First-principles data

r²SCAN predicts that Hf5ZrC2P2 (Amm2) (-1.5% biaxial strain in the (100) plane) has a density of states within about 0.2 eV of the Fermi level of 0.309 states/eV per atom, an energy relative to the unstrained cell of 7.921 meV/atom and a mean in-plane stress, positive in tension of -5.441 GPa.
r2SCAN+SOC gives TaTi2Se6 (C2/m) (-2.4% biaxial strain in the (001) plane) a density of states within about 0.2 eV of the Fermi level of 0.404 states/eV per atom.
LAK gives WCl3 (Pm-3m, cubic) (remark: doubtful: a missing or small moment may come from starting with too little spin, or none) a density of states within about 0.2 eV of the Fermi level of 1.023 states/eV per atom and a mean Fermi velocity of 4.025 10⁵ m/s.
r²SCAN gives HfTa3V4 (P4/mmm, tetragonal) a density of states within about 0.2 eV of the Fermi level of 1.706 states/eV per atom.
LDA predicts that Sr2HfZrSb4 (P2/m) (on the lattice of Ca2HfZrSb4) has a density of states within about 0.2 eV of the Fermi level of 0.203 states/eV per atom.
SCAN gives BaPd3Ge (I4mm, tetragonal) a density of states within about 0.2 eV of the Fermi level of 0.296 states/eV per atom.
v2-sregTM gives Sn4CSi3 (Amm2, orthorhombic) a density of states within about 0.2 eV of the Fermi level of 0.096 states/eV per atom.
SCAN predicts that Ba2BiPbS6 (P4/mmm, tetragonal) has a density of states within about 0.2 eV of the Fermi level of 0.467 states/eV per atom.
GGA-PBEsol predicts that Nb7Ge (I4/mmm, tetragonal) (+1.5% uniaxial strain along [110]) has a density of states within about 0.2 eV of the Fermi level of 1.091 states/eV per atom, an energy relative to the unstrained cell of 1.399 meV/atom and a uniaxial stress, positive in tension of 1.794 GPa.
PBEsol+SOC predicts that EuIrPb (P4/nmm) (at 4 GPa) has a density of states within about 0.2 eV of the Fermi level of 2.074 states/eV per atom, a largest spin moment on one atom of 6.421 μB and a largest orbital moment on one atom, in size of 0.502 μB.
r²SCAN predicts that Sc2GaSb (Cmcm, orthorhombic) has a density of states within about 0.2 eV of the Fermi level of 0.425 states/eV per atom, a shear modulus (Hill average) of 43.57 GPa, a Young's modulus (Hill average) of 108.5 GPa, a Poisson's ratio (Hill average) of 0.245, a longitudinal speed of sound in a polycrystal of 5.021 km/s and a transverse speed of sound in a polycrystal of 2.918 km/s.
GGA-PBEsol gives Ca5Au4Al (P4/mmm, tetragonal) (on the lattice of Ca5Au4In) a density of states within about 0.2 eV of the Fermi level of 0.696 states/eV per atom.
GGA-PBEsol predicts that B2 FeRh (Pm-3m, cubic) has a density of states within about 0.2 eV of the Fermi level of 1.068 states/eV per atom, a mean Fermi velocity of 3.098 10⁵ m/s, a spin polarisation near the Fermi level of -77.82 %, a shear modulus (Hill average) of 87.17 GPa, a Young's modulus (Hill average) of 231.5 GPa and an elastic constant C11 of 292.9 GPa. Experimentally, it has a Young's modulus of 170 GPa (measured Young's modulus).
GGA-PBEsol gives PdAl2 (Fm-3m, cubic) a density of states within about 0.2 eV of the Fermi level of 0.386 states/eV per atom, a mean Fermi velocity of 10.58 10⁵ m/s, a shear modulus (Hill average) of 36.57 GPa, a Young's modulus (Hill average) of 99.53 GPa, an elastic constant C11 of 161.2 GPa and an elastic constant C12 of 98.28 GPa.
WC gives Fe2Co (P-3m1) (+1.2% biaxial strain in the (0001) plane) a density of states within about 0.2 eV of the Fermi level of 0.694 states/eV per atom, a mean Fermi velocity of 3.977 10⁵ m/s, a spin polarisation near the Fermi level of -38.83 % and a largest spin moment on one atom of 2.540 μB.
MS1 gives Mg6NiGa2 (P-62m) (remark: doubtful) a density of states within about 0.2 eV of the Fermi level of 0.356 states/eV per atom.
GGA-PBEsol predicts that MnFe2PtNi2 (C2/m, monoclinic) has a density of states within about 0.2 eV of the Fermi level of 0.971 states/eV per atom, a spin polarisation near the Fermi level of 2.70 % and a largest spin moment on one atom of 2.952 μB.
TM predicts that Nb2Mo2AgCu3 (P4mm, tetragonal) (+1.6% biaxial strain in the (001) plane, other dimensions held) has a density of states within about 0.2 eV of the Fermi level of 0.790 states/eV per atom.
BEEF-vdW predicts that inverse perovskite La3InO has a density of states within about 0.2 eV of the Fermi level of 0.723 states/eV per atom.
TASK gives W2C (P-31m) (+1.6% uniaxial strain along [0001]) a density of states within about 0.2 eV of the Fermi level of 0.532 states/eV per atom.
GGA-PBEsol gives HgBe3S3Te (R3m, rhombohedral) a density of states within about 0.2 eV of the Fermi level of 0.212 states/eV per atom, an elastic constant C11 of 126.9 GPa, an elastic constant C12 of 50.78 GPa, an elastic constant C13 of 8.56 GPa, an elastic constant C33 of 44.63 GPa and an elastic constant C44 of -7.89 GPa.
r²SCAN gives MgZnPbVO6 (R3, rhombohedral) a density of states within about 0.2 eV of the Fermi level of 0.364 states/eV per atom.
GGA-PBEsol gives MgCoIrSn (F-43m, cubic) (-1.5% biaxial strain in the (110) plane) a density of states within about 0.2 eV of the Fermi level of 0.461 states/eV per atom, a mean Fermi velocity of 3.892 10⁵ m/s, a spin polarisation near the Fermi level of 38.84 %, a largest spin moment on one atom of 0.335 μB, an energy relative to the unstrained cell of 6.405 meV/atom and a mean in-plane stress, positive in tension of -4.776 GPa.
GGA-PBEsol predicts that GdMnRuGe2 (I-4m2, tetragonal) (+3% biaxial strain in the (001) plane, other dimensions held) has a density of states within about 0.2 eV of the Fermi level of 0.384 states/eV per atom, a spin polarisation near the Fermi level of -32.98 %, a largest spin moment on one atom of 6.827 μB, an energy relative to the unstrained cell of 25.95 meV/atom and a mean in-plane stress, positive in tension of 7.816 GPa.